Crystal & Space group & Case & Method & Result & experiment \\
\hline
PdNi2AgSn2 & Cmmm & - & DFT-PBEsol & density of states within about 0.4 eV of the Fermi level 0.506 states/eV per atom & - \\
CdNaRbTe$_2$ & I-4m2, No. 119 & - & hybrid DFT (HSE06) & calculated band gap 1.83 eV & - \\
LuAlNb2O8 & Cm & on the lattice of LuGaNb2O8 & DFT (r2SCAN) & static dielectric constant 17.6 & - \\
AlB2-type CrB2 & P6/mmm & +2.25% biaxial strain in the (11-20) plane & SOGGA & density of states within about 0.2 eV of the Fermi level 0.881 states/eV per atom; mean Fermi velocity 2.591 10⁵ m/s; spin polarisation near the Fermi level 57.74 %; largest spin moment on one atom 0.654 μB; energy relative to the unstrained cell 11.69 meV/atom; mean in-plane stress, positive in tension 10.77 GPa & unstrained CrB2 (hexagonal C32 (AlB2-type), P6/mmm): ordered moment 0.5 μB (single crystal, for Cr, neutron scattering) \\